{"formula": "orthorhombic Sc2HfTe4", "sg": "Cmmm", "case": "(001)-plane biaxial strain: -1%", "xc": "r2SCAN+SOC", "density of states within about 0.2 eV of the Fermi level [states/eV per atom]": 0.587}
{"formula": "2H-GaAs", "xc": "PET-OMAD-S+D3(BJ) (machine-learned potential)", "lowest optical phonon at the zone centre (negative if imaginary) [cm⁻¹]": 49.05}
{"formula": "tetragonal ZnGa2SnN4", "sg": "I-4", "xc": "LDA", "lowest optical phonon at the zone centre (negative if imaginary) [cm⁻¹]": 161.8}
{"formula": "orthorhombic MnNiO2", "sg": "Cmmm", "case": "constrained to the MgNiO2 lattice", "xc": "N12", "calculated band gap [eV]": 0.00}
{"formula": "trigonal Li3LaAs2", "sg": "P-3m1", "xc": "HSE06", "formation energy [eV/atom]": -1.17}
{"formula": "V3Ta2TiC6", "sg": "P4mm", "xc": "HSE12", "density of states within about 0.4 eV of the Fermi level [states/eV per atom]": 0.302}
{"formula": "Ga2Al2N3As", "sg": "P3m1", "case": "at 5 GPa", "xc": "HSE06", "volume [Å³/atom]": 12.8}
{"formula": "rhombohedral YWN3", "sg": "R3c", "case": "at 10 gigapascals", "xc": "DSH+SOC", "calculated band gap [eV]": 2.24}
{"formula": "marcasite FeS2", "sg": "Pnnm", "case": "(001)-plane biaxial strain: +0.75%", "xc": "WC", "volume [Å³/atom]": 13.3, "lab value": "unstrained FeS2 (Pnnm): volume 13.61 Å³/atom (diffraction)"}
{"formula": "tetragonal CaHfN2", "sg": "I-42d", "xc": "HSE06+BSE", "binding energy of the lowest direct exciton [eV]": 0.413, "energy of the lowest bright exciton [eV]": 3.251, "refractive index at 589 nm with excitons": 2.518}
{"formula": "scheelite-type SrMoO4", "sg": "I41/a", "xc": "DD-r2SCANH", "calculated band gap [eV]": 6.66}
{"formula": "Ca2BiTaO6", "sg": "R-3", "xc": "r2SCAN", "lowest optical phonon at the zone centre (negative if imaginary) [cm⁻¹]": 74.81, "mean electronic relative permittivity": 4.989, "long-wavelength refractive index (mean over directions)": 2.233, "birefringence (extraordinary less ordinary index)": -0.036}